{"compound": "RbAu₂PSe₄", "space_group": "I222", "method": "DFT (PBEsol)", "calculated lowest direct bandgap [eV]": 0.798}
{"compound": "TaVO5", "space_group": "P4/n", "system": "(100) surface, 13.6 Å film", "method": "sX-LDA", "calculated lowest direct bandgap [eV]": 3.137}
{"compound": "Pb₅SnSe₆", "space_group": "Amm2", "method": "BEEF-vdW", "calculated lowest direct bandgap [eV]": 0.816}
{"compound": "MgCdSTe(112̄0)", "space_group": "R3m", "system": "t_film = 4.3 Å", "method": "r2SCAN+D3(BJ)-ATM", "calculated lowest direct bandgap [eV]": 3.002}
{"compound": "CsBr", "space_group": "P6₃/mmc", "method": "HSE12", "calculated lowest direct bandgap [eV]": 5.440, "experiment": "CsBr (Pm-3m): band gap 7.3 eV"}
{"compound": "SrZn₂P₂(112̄0)", "space_group": "P3̄m1", "system": "t_film = 8.1 Å", "method": "DFT (PBEsol)", "calculated lowest direct bandgap [eV]": 1.198, "experiment": "bulk SrZn2P2 (P-3m1): smallest direct gap 1.89 eV (powder, diffuse reflectance)"}
{"compound": "Sb₂S₃", "space_group": "P2₁/c", "method": "HISS", "calculated lowest direct bandgap [eV]": 2.885, "experiment": "Sb2S3 (Pnma): smallest direct gap 1.72 eV (single crystal, optical absorption)"}
{"compound": "InGaTe₃(010)", "space_group": "P2₁/c", "system": "t_film = 8.1 Å", "method": "DFT (PBEsol)", "calculated lowest direct bandgap [eV]": 0.973}
{"compound": "GeS", "space_group": "P3m1", "system": "sheet, 1 ML", "method": "HSEsol", "calculated lowest direct bandgap [eV]": 3.449, "experiment": "bulk GeS (Pnma): smallest direct gap 1.6 eV (single crystal, room-temperature absorption)"}
{"compound": "Y₂CS(112̄0)", "space_group": "P6₃/mmc", "system": "t_film = 7.3 Å", "method": "DFT (LDA)", "calculated lowest direct bandgap [eV]": 1.007}
{"compound": "K₂CaSn₂S₄", "space_group": "C2/m", "method": "DFT (PBEsol)", "calculated lowest direct bandgap [eV]": 1.150}
{"compound": "CeTi₂O₆(112̄0)", "space_group": "P3̄1m", "system": "t_film = 7.6 Å", "method": "hybrid DFT (HSE06)", "calculated lowest direct bandgap [eV]": 3.477, "experiment": "bulk CeTi2O6 (C2/m): band gap 2.7 eV"}
{"compound": "MgCd2SSe2", "space_group": "P3m1", "system": "(11-20) surface, 9.7 Å film", "method": "hybrid DFT (HSE06)", "calculated lowest direct bandgap [eV]": 0.819}
{"compound": "Ca₂Hf₃O₈(100)", "space_group": "C2/m", "system": "t_film = 15.7 Å", "method": "HSEsol", "calculated lowest direct bandgap [eV]": 4.772}
{"compound": "BaCuBi(112̄0)", "space_group": "P6̄m2", "system": "t_film = 9.3 Å", "method": "HISS", "calculated lowest direct bandgap [eV]": 0.896}
{"compound": "Na2LiCoH6", "space_group": "Fm-3m", "method": "hybrid DFT (HSE06)", "calculated lowest direct bandgap [eV]": 4.603}
{"compound": "Ba2MgAsSb", "system": "(100) film, about 10 Å thick (on the ordered crystal's own axes)", "method": "PBEsol+D3(BJ)", "calculated lowest direct bandgap [eV]": 0.874}
{"compound": "Ca2AsH", "space_group": "P4/nmm", "system": "(100) surface, 6.5 Å film", "method": "r2SCAN+D3(BJ)", "calculated lowest direct bandgap [eV]": 1.758}
{"compound": "CaV₂O₆", "space_group": "C2/c", "method": "hybrid DFT (HSE06)", "calculated lowest direct bandgap [eV]": 4.890}
{"compound": "Zr2PtGe2", "space_group": "P4/mbm", "system": "(100) surface, 6.5 Å film", "method": "hybrid DFT (HSE06)", "calculated lowest direct bandgap [eV]": 0.557}
{"compound": "Sr₂ZnO₂I₂", "space_group": "I4/mmm", "method": "EV93", "calculated lowest direct bandgap [eV]": 3.183}
{"compound": "Mg2Zn3Se5", "space_group": "I-4m2", "method": "r2SCAN+D3(BJ)-ATM", "calculated lowest direct bandgap [eV]": 2.262}
{"compound": "Ba2CaAg2S4", "space_group": "C2/m", "system": "(010) surface, 4.0 Å film", "method": "HSE12", "calculated lowest direct bandgap [eV]": 2.976}
{"compound": "ullmannite-type IrBiTe(001)", "system": "t_film = 16.3 Å", "method": "hybrid DFT (HSE06)", "calculated lowest direct bandgap [eV]": 0.792}
{"compound": "Li₂PbF₆(112̄0)", "space_group": "P3̄1m", "system": "t_film = 7.6 Å", "method": "DFT (LDA)", "calculated lowest direct bandgap [eV]": 0.240}
{"compound": "Zn₂CdO₃", "space_group": "Cmc2₁", "method": "HSE06@PBE", "calculated lowest direct bandgap [eV]": 1.871}
{"compound": "Ca2Ge3O8", "space_group": "C2/m", "system": "(110) surface, 15.4 Å film", "method": "DFT (LDA)", "calculated lowest direct bandgap [eV]": 3.134}
{"compound": "HgSe", "space_group": "Pnma", "method": "rev-vdW-DF2", "calculated lowest direct bandgap [eV]": 0.230, "experiment": "HgSe (F-43m): band gap 0.0 eV (zero-gap material)"}
{"compound": "CdO", "space_group": "P63/mmc", "system": "(0001) surface, 11.8 Å film", "method": "hybrid DFT (HSE06)", "calculated lowest direct bandgap [eV]": 1.596, "experiment": "bulk CdO (rock salt, Fm-3m): smallest direct gap 2.3 eV"}
{"compound": "TaSiC₂(010)", "space_group": "Cm", "system": "t_film = 6.5 Å", "method": "HSEsol", "remark": "doubtful", "calculated lowest direct bandgap [eV]": 0.533}
{"compound": "CaLaAgTe3", "space_group": "P21/m", "system": "(010) surface, 8.7 Å film", "method": "hybrid DFT (HSE06)", "calculated lowest direct bandgap [eV]": 1.788}
{"compound": "ilmenite-type ZnGeO3", "space_group": "R-3", "system": "(10-11) surface, 8.2 Å film", "method": "GW (G0W0@r2SCAN)", "calculated lowest direct bandgap [eV]": 4.528}